formula	symmetry	case	functional	result	measured
fergusonite NbLaO₄	C2/c	-	r²SCAN	electronic contribution to the dielectric constant 4.41; frequency of the lowest Γ-point optical mode 92 1/cm; maximum zone-center phonon frequency with LO-TO splitting 827 1/cm; average frequency of the IR-active modes 119 1/cm	-
CuI	Cmcm	-	an optimally tuned hybrid with spin-orbit coupling	computed band gap 3.44 eV	CuI (F-43m): band gap = 2.95 eV (298 K)
ScHgRbSe₃	C2/m	-	r²SCAN+rVV10	formation energy per atom -1.25 eV/atom	-
SnK₂F₆	P31c	-	r²SCAN	V/N 16.2 Å³ per atom	-
Pt₂Li₅	P4/mbm	wavelength: 633, thickness: 10	r²SCAN+rVV10, from the optical spectrum	conduction-electron plasma energy 5.45 eV	-
Pb₂CaP₂	P6₃/mmc	-	r²SCAN+rVV10	density 5.82 g/cc; ΔE vs. competing phases 32 meV/atom; E_coh per atom 3.69 eV/atom	-
Cd₂K₂O₃	P2₁/c	-	a calculation of effective masses (r²SCAN on HSE06's structure, without spin-orbit coupling)	direction-averaged hole mass 1.63 m0; electron effective mass for density of states calculations 0.25 m0; electron effective mass in the lightest direction 0.24 m0; m*_e along the heaviest axis 0.29 m0; vertical energy gap from the conduction band edge to the next band up 4.03 eV; DOS effective mass m_d* for holes 2.11 m0	-
CrCuS₂	R3m	-	r²SCAN	max. atomic moment 2.75 Bohr magnetons; saturation magnetisation μ_0M_s 0.00 T; FM stabilisation energy against the most favourable competing order -4 meV per magnetic atom	ordered moment = 2.37 μB (for Cr, by neutron diffraction)
SrN₆	R3̄m	-	HSE06, on the structure from r²SCAN	electronic contribution to the relative permittivity at the HSE06 level 2.71	-
YSr₂N₂	P3̄m1	-	r²SCAN+rVV10	total magnetic moment per atom 0.00 μ_B/atom	-
As4O7	R-3m	gap: G0W0	the Bethe-Salpeter equation (on r²SCAN's bands)	BSE binding energy of the lowest singlet exciton 1.412 eV; splitting between the lowest singlet and the lowest bright exciton 0.000 meV; E(first non-dark singlet) − E(S_1) 0.000 meV; total oscillator strength of the lowest bright exciton 0.20 per nm³; f_osc (first bright exciton, optimal polarization) 0.3 per nm³; exciton singlet–triplet splitting 423.3 meV	-
Na₂TeO₃	P2₁/c	-	r²SCAN+rVV10, averaged at 300 K	direction-averaged hole mass 1.16 m0	-